Compound, Space group, Case, Method, Remark, Average volume per atom [A^3/atom], expt.
CrZrHf₂N₂, "Amm2, orthorhombic", -, HISS, doubtful, 15, -
Sn₂CdMgP₄, "I4̄, tetragonal", -, r²SCAN+D3(BJ)-ATM, -, 25, -
Cu₂Hf, "P6/mmm, hexagonal", -, PET-OMat-S (machine-learned potential), -, 15, -
Ti2HfN3, Immm, -, rev-vdW-DF2, -, 10, -
CdHgC₄N₄S₄, "I4̄, tetragonal", "ε_[100] = -3%, uniaxial", PBEsol, -, 21, -
Hf₂N₂Se, "P6₃/mmc, hexagonal", (0001) plane strained biaxially by +1.5%, r2SCAN, -, 15, -
SnHgYb, "P6₃mc, hexagonal", -, r²SCAN-L, -, 26, -
copper germanide, "Pm3̄m, cubic", -, r²SCAN+SOC, -, 12, -
CuMgBa, "P4/nmm, tetragonal", -, r2SCAN, -, 30, -
black phosphorus, -, "ε_[100] = -0.75%, uniaxial", rVV10, -, 20, "unstrained P (Cmce): volume 19.03 Å³/atom (293 K, diffraction)"
Al₄GaN₂P₃, "I4̄m2, tetragonal", -, r2SCAN, -, 16, -
AlB₂N₃, "Cm, monoclinic", "ε_[100] = -2%, uniaxial", vdW-DF-cx, -, 9, -
CoRu3Sn8, P422, -, BEEF-vdW, -, 20, -
WLu₆O₁₂, "R3̄, rhombohedral", -, PBEsol, -, 13, -
KAuF6, R-3, -, vdW-DF-C09, -, 14, KAuF6 (R-3m): volume 14.83 Å³/atom (diffraction)
Ga₄Sr₃, "Immm, orthorhombic", -, PBEsol, -, 28, -
YZnSn2, P4/nmm, +1% biaxial strain in the (001) plane, r2SCAN, -, 24, -
Sn₃TiS₇Se, "R3m, rhombohedral", -, PET-OMat-S (machine-learned potential), -, 24, -
Bi2OSeCl2, Cm, -, MACE-MPA-0+D3(BJ) (machine-learned potential), -, 25, -
InGa3Al4Sb8, R3m, -, PBEsol, -, 30, -
TiZrHfTeO₅, "P1, triclinic", -, rVV10, -, 18, -
Pt₅Ru, "C2/m, monoclinic", -, PET-MAD-S 1.6 (machine-learned potential), -, 15, -
Rb2K2BeAs2, R-3m, -, PBE0, -, 37, -
Al₃NiMg₂, "P6₃/mmc, hexagonal", -, EAM (force field), -, 17, -
La₂ZnN₂, "I4/mmm, tetragonal", -, r²SCAN+D3(BJ), -, 18, -
scheelite-type barium tungstate, "I4₁/a, tetragonal", -, PET-OMAD-S (machine-learned potential), -, 17, -
CuBaSiGe₂, "I4mm, tetragonal", -, LDA, -, 19, -
Ga₂In₂N₃Sb, "Pm, monoclinic", -, HISS, -, 17, -
Ba2HgSOBr2, Cm, -, mBEEF, -, 33, -
GaNiCo₂, "F4̄3m, cubic", -, r2SCAN, -, 12, -
SnSi₇, "P4̄m2, tetragonal", (001) plane strained biaxially by +2.4%, rSCAN, -, 22, -
barium aluminum tantalate, "Fm3̄m, cubic", under 5 GPa pressure, rSCAN, -, 12, -